Calculated properties

Task: estimate the MACE-MPA-0 (machine-learned potential) result for La₆AlCrO₂ (Fm-3m, cubic).
Answer: bulk modulus B0 60 GPa

Q: What does PBEsol+SOC give for a neutral H vacancy defect (Vac(H)) in InHS (P-1, triclinic) (24-atom cell)?
A: The total spin moment per cell is 1 μ_B and the largest single-atom μ_orb (magnitude) is 0.000 μ_B.

Task: estimate the DFT-r2SCAN result for Br at the O position (Br(O)) (next to 4 La) in lanthanum stannate pyrochlore (1 in 28).
Answer: ΔE_sub 8.98 eV

Q: What does r2SCAN+rVV10 give for Cu at the Fe position (Cu(Fe)) in W₂FeB₂ (P4/mbm, tetragonal) (1 in 6)?
A: The ΔE_sub is 0.98 eV.

Task: estimate the DFT-HSE06 result for a neutral interstitial H atom (Hᵢ) in La₆Ir₂PtNi (R3, rhombohedral) (30-atom cell, from the pure elements) (remark: doubtful: it includes the strain energy of another functional's geometry).
Answer: ΔEf -0.56 eV

Task: estimate the PET-OMat-S (machine-learned potential) result for the (101) surface of Ti5CuAl4 (P4/mmm) (5.5 Å film).
Answer: specific surface energy 1.89 J/m^2

Q: What does SOGGA give for the (110) surface of LaYAg2 (Fm-3m) (13.0 Å film)?
A: The workfunction is 2.99 eV.

Q: What does PET-OMat-S (machine-learned potential) give for Hf₂Zr₂VN₅ (C2/m, monoclinic)?
A: The bulk modulus B0 is 239 GPa.

Q: What does DFT-r2SCAN give for CsTe (Pbam)?
A: The unit cell dimension a is 6.206 angstrom, the length of lattice vector b is 11.72 angstrom and the c is 5.053 angstrom.
Measurements on it find a = 6.128 Å (powder, Rietveld refinement, on the paper's own axes).

Task: estimate the PET-MAD-S 1.6 (machine-learned potential) result for Mg₂Y₃Ag (P4/mmm, tetragonal).
Answer: stiffness matrix element C44 34.92 GPa, ν (Hill average) 0.287, speed of sound (longitudinal, polycrystalline) 4.181 km s⁻¹, S-wave velocity of the polycrystalline material 2.283 km s⁻¹ and Debye temperature ΘD from the average sound velocity 254.8 K

Q: What does r2SCAN+D3(BJ) give for a neutral F interstitial (Fᵢ) in ZrP₂O₆F₂ (P-3, trigonal) (33-atom cell)?
A: The maximum displacement of a host atom from its unrelaxed position is 0.643 angstrom.

Q: What does r2SCAN+rVV10 give for Ru at the Co position (Ru(Co)) (site 4 of 7) in Co₇Ni₂Cu (P3m1, trigonal) (14.3% Ru)?
A: The density of states N(E) averaged over approximately EF ± 0.4 eV is 0.816 states/eV per atom, the electron spin polarization in an energy window around EF is -44.74 %, the total spin moment per cell is 12.53 μ_B and the max. atomic spin moment ms is 1.951 μ_B.

Task: estimate the DFT-r2SCAN result for Pt substituting for V in tetragonal LaVO4 (I41/amd) (12.5% Pt).
Answer: total spin moment per cell 1 μ_B and max. atomic spin moment ms 0.344 μ_B

Task: estimate the DFT-PBEsol result for Ge at the Co position (Ge(Co)) in C15 TiCo₂ (1 in 16).
Answer: density of states N(E) averaged over approximately EF ± 0.4 eV 1.361 states/eV per atom

Task: estimate the DFT-PBEsol result for As at the N position (As(N)) (site 6 of 7) in Hf₂Ti₂Cr₃N₇ (R3m, rhombohedral) (14.3% As).
Answer: density of states N(E) averaged over approximately EF ± 0.4 eV 0.428 states/eV per atom, electron spin polarization in an energy window around EF -11.10 %, total spin moment per cell 4.861 μ_B and max. atomic spin moment ms 2.115 μ_B

Q: What does SOGGA give for Ga substituting for Sn in Pd2CuSn (P4/mmm) (1 in 8)?
A: The density of states N(E) averaged over approximately EF ± 0.4 eV is 0.449 states/eV per atom.